Formula; Symmetry; Case; Method; Remark; Result; experiment
C5H3ClN2O2; P1; at p = 4 GPa; HSE06+D3; -; "cell length a 3.474 Å; unit-cell edge length b 5.569 Å; cell length c 6.766 Å; mass density 2.073 g/cm3; mean nearest-neighbour distance 1.221 Å"; C5H3ClN2O2 (P1): a = 3.76, b = 5.864, c = 7.019 Å (single crystal, 100 K, single-crystal X-ray diffraction, on the paper's own axes)
Mg3Al2S6; R3; -; AK13; -; calculated bandgap 4.62 eV; -
Y4PtNi3; I4/mmm; -; mBEEF; -; average DOS within approximately ±0.4 eV of the Fermi level 0.638 states/eV per atom; -
VBr2Cl; Ama2; fixed TiBr2Cl cell; rVV10; -; net magnetic moment μ 0.50 μB/atom; -
Ca2BiNbO6; C2/m; -; TASK; -; hole conductivity effective mass (directional harmonic mean) 0.525 m_0; -
TaNbO5; Immm; -; DFT-r2SCAN; -; V/N 13.8 Å³/atom; -
ZnHg4S2Se3; I-4m2; -; DFT-PBEsol; -; E_f -0.29 eV atom⁻¹; -
InSO3H; P-1; -; MS2; -; calculated minimum direct energy gap 2.285 eV; -
SnGe2SiTe8; P-4; -; PBE0-1/3; -; calculated bandgap 1.74 eV; -
Ni3AgCu2; P3m1; -; MACE-MPA-0 (machine-learned potential); -; "C44 52.38 GPa; VRH Poisson's ratio 0.321; longitudinal wave velocity of the polycrystalline aggregate 5.035 km/s; transverse elastic wave velocity in the polycrystal 2.588 km/s; Debye characteristic temperature from elastic data 371.6 K"; -
Y2C electride; -; (10-10) in-plane biaxial strain of -0.75%; DFT-r2SCAN; -; "average DOS within approximately ±0.2 eV of the Fermi level 0.756 states/eV per atom; mean Fermi velocity ⟨vF⟩ 2.248 10⁵ m/s; E_strain 1.241 meV/atom; mean biaxial stress (tension positive) -1.104 GPa"; -
Ca2TiSnPN3; Pm; (001) in-plane biaxial strain of -2.4%; DFT-HSE06; -; "cell length a 6.007 Å; unit-cell edge length b 3.210 Å; cell length c 6.397 Å; mass density 4.606 g/cm3; mean nearest-neighbour distance 2.167 Å; shortest center-to-vertex distance in the Ca coordination polyhedron 2.380 Å"; -
Pb2CdCl6; P-31m; -; RS-DDH; -; calculated minimum direct energy gap 4.883 eV; -
Cu2HgSiS2TeSe; P1; (001) in-plane biaxial strain of -1.5%; PET-OMAD-S (machine-learned potential); -; "E_strain 2.127 meV/atom; mean biaxial stress (tension positive) -1.062 GPa"; -
AuS; P21/c; -; DFT (LDA); doubtful: it relaxed to a cell whose proportions differ from the given one's by over 8%; V/N 18.5 Å³/atom; -
C16H10HgN4S4; C2; -; HSE06+D3; -; "cell length a 23.27 Å; unit-cell edge length b 5.069 Å; cell length c 8.092 Å; mass density 2.159 g/cm3; mean nearest-neighbour distance 1.258 Å; interaxial angle β in the conventional cell 108.9 deg"; a = 23.066, b = 5.003, c = 8.022 Å (single crystal, 105 K, single-crystal diffraction, on the paper's own axes)